1. GaAlP2 (Pmc21): r2SCAN meta-GGA average volume per atom 20.4 Å^3/atom
2. GeSiO$_4$ (Cmmm): SevenNet-0 (machine-learned potential) average volume per atom 8.9 Å^3/atom
3. BiNbAg4Na2Te8 (#38): PET-OMAD-S (machine-learned potential) average volume per atom 34.2 Å^3/atom
4. silver sodium titanium oxide (AgNaTiO$_3$) (C2/c): AM05 average volume per atom 13.4 Å^3/atom
5. intermetallic GaSn (I$\bar{4}$m2): DFT (PBE) average volume per atom 24.0 Å^3/atom
6. hafnium titanium sulfide (HfTiS$_4$) (P2/m): PBE+D3(BJ) average volume per atom 19.8 Å^3/atom
7. K$_4$Pb$_2$P$_2$BrCl (Immm): r2SCAN meta-GGA (remark: doubtful: the k-mesh, or the interpolation on it, may be too coarse) average volume per atom 34.4 Å^3/atom
8. zinc aluminate spinel (Fd$\bar{3}$m): DFT (PBEsol) average volume per atom 9.5 Å^3/atom; vs lab value: volume 9.46 Å³/atom (diffraction)
9. VGeH (P$\bar{6}$m2): DFT (PBEsol) average volume per atom 10.3 Å^3/atom
10. Ga$_4$AlAs$_4$Sb (Imm2): DFT (PBE) average volume per atom 24.9 Å^3/atom
11. Co4Pt3Cu5 (Pmm2): DFT (PBE) average volume per atom 12.8 Å^3/atom
12. strontium magnesium oxide (SrMgO$_4$) (P2$_1$/c): MACE-MPA-0 (machine-learned potential) average volume per atom 12.5 Å^3/atom
13. CdSnI$_3$Br (Cm): rev-vdW-DF2 average volume per atom 36.9 Å^3/atom
14. scandium indium oxide (ScIn$_3$O$_6$) (R32): MACE-MPA-0 (machine-learned potential) average volume per atom 12.9 Å^3/atom
15. magnesium iridium cobalt boride (Mg$_2$Ir$_5$CoB$_2$) (P4/mbm): PET-OMat-S (machine-learned potential) average volume per atom 12.9 Å^3/atom
16. monoclinic Cr$_3$Te$_4$: SevenNet-0 (machine-learned potential) average volume per atom 24.7 Å^3/atom
17. tantalum indium selenide (TaInSe$_2$) (P$\bar{6}$m2): PET-OMAD-S (machine-learned potential) average volume per atom 22.9 Å^3/atom
18. Cu2InAlO4 (C2/m): DFT-LDA average volume per atom 11.4 Å^3/atom
19. Na$_3$Li$_3$Cl$_4$Br$_2$ (C2/m): DFT (PBEsol) average volume per atom 20.5 Å^3/atom
20. intermetallic MgAl$_2$ (P$\bar{3}$m1): EAM (force field) average volume per atom 18.5 Å^3/atom
21. InGaN2 (Cm): GFN1-xTB (tight binding) average volume per atom 14.9 Å^3/atom
22. Ag$_2$CS$_3$ (Cmc2$_1$): SevenNet-0 (machine-learned potential) average volume per atom 20.7 Å^3/atom
23. Cd$_3$HgTe$_2$S$_2$ (Cm): DFT (PBEsol) average volume per atom 29.4 Å^3/atom
24. HgSbAsO$_6$ (P312): SevenNet-l3i5+D3(BJ) (machine-learned potential) average volume per atom 12.7 Å^3/atom
25. Al$_3$As$_2$Sb (Imm2): PET-OMat-S (machine-learned potential) average volume per atom 25.6 Å^3/atom
26. magnesium cadmium oxide (MgCdO$_2$) (P4/mmm): rSCAN average volume per atom 11.6 Å^3/atom
27. In9AlGa2Se12 (P31m): MACE-MPA-0+D3(BJ) (machine-learned potential) average volume per atom 28.9 Å^3/atom
28. hafnium titanium selenide (HfTiSe$_4$) (Pc): MACE-MPA-0 (machine-learned potential) average volume per atom 21.8 Å^3/atom
29. niobium titanium oxide (NbTiO$_4$) (Cmmm): DFT (PBE) average volume per atom 11.3 Å^3/atom
30. CoPtGeSi (Pmc2$_1$): MACE-MPA-0 (machine-learned potential) average volume per atom 14.2 Å^3/atom
31. HfPtS$_2$Se$_2$ (Pm): rev-vdW-DF2 average volume per atom 21.6 Å^3/atom
32. ScPdZn (Cmcm): PET-MAD-S 1.6 (machine-learned potential) average volume per atom 17.1 Å^3/atom